Calculated properties

PBEsol predicts that AgAuY₂O₄ in P-6m2 has a calculated density of 7.022 g/cm3, an average nearest-neighbor distance of 2.079 Å, a unit-cell parameter a of 3.512 Å, a unit cell dimension c of 12.10 Å and a ⟨d⟩ from the Y site to its 6 NNs of 2.264 Å.
PBE predicts that TiSi3O8 in C2 has a calculated density of 2.066 g/cm3, an average nearest-neighbor distance of 1.653 Å, a unit-cell parameter a of 7.383 Å, a lattice parameter b of 7.628 Å, a unit cell dimension c of 7.424 Å and a cell angle beta (conventional cell) of 90.02 °.
r2SCAN gives HfReSi in P-62m a calculated density of 13.89 g/cm3, an average nearest-neighbor distance of 2.574 Å, a unit-cell parameter a of 6.934 Å, a unit cell dimension c of 3.383 Å and a ⟨d⟩ from the Re site to its 12 NNs of 2.834 Å. Experimentally, it has a = 6.924, c = 3.389 Å (X-ray powder diffraction).
PBE predicts that Sc₃TiN₄ in Pm-3m (+1.5% equibiaxial strain in (110)) has a calculated density of 4.418 g/cm3, an average nearest-neighbor distance of 2.231 Å, a shortest Sc–neighbor distance in the first coordination shell of 2.231 Å, a first-shell Sc bond distance (max.) of 2.255 Å and an ε⊥ (normal to the (110) plane) of -0.672 %.
PBEsol gives PbSiCSn in P3m1 a calculated density of 7.063 g/cm3, an average nearest-neighbor distance of 2.226 Å, a unit-cell parameter a of 3.418 Å, a unit cell dimension c of 8.503 Å and a ⟨d⟩ from the Pb site to its 4 NNs of 3.265 Å.
PBE predicts that zinc-blende AlAs (-1.5% equibiaxial strain in (001)) has a calculated density of 3.653 g/cm3, an average nearest-neighbor distance of 2.469 Å, a shortest As–neighbor distance in the first coordination shell of 2.469 Å, a first-shell As bond distance (max.) of 2.469 Å and an ε⊥ (normal to the (001) plane) of 1.396 %. Experimentally, unstrained AlAs (zincblende, F-43m) has a density of 3.76 g/cm³ (calculated from lattice parameter).
PBE predicts that TaGe in F-43m has a calculated density of 8.378 g/cm3, an average nearest-neighbor distance of 2.537 Å, a unit-cell parameter a of 5.858 Å and a ⟨d⟩ from the Ta site to its 4 NNs of 2.537 Å.
PBEsol gives Hf₄Se₇Te in Cm a calculated density of 7.633 g/cm3, an average nearest-neighbor distance of 2.669 Å, a unit-cell parameter a of 12.62 Å, a lattice parameter b of 7.452 Å, a unit cell dimension c of 9.021 Å and a cell angle beta (conventional cell) of 134.4 °.